orthorhombic palladium monosilicide by PBEsol → formation energy -0.63 eV per atom [observed: formation enthalpy = -57.7 kJ/mol (298 K)]
strontium hafnium zirconium oxide (Sr2HfZrO6) [Fm-3m], at 3 GPa by r2SCAN → lattice parameter along the a axis 8.211 Å, ρ 6.491 g/cm3, nearest-neighbor distance averaged over all atoms 2.216 Å
ZrTiO4 [I-4m2], +2% biaxial strain in the (001) plane by PBEsol → calculated electronic band gap 2.07 eV [observed: unstrained ZrTiO4 (alloy, Pbcn): band gap = 3.65 eV (diffuse reflectance at room temperature)]
CdMn2O3 [C2/m], no spin by AM05 → DOS near EF (about ±0.4 eV) 1.039 states/eV per atom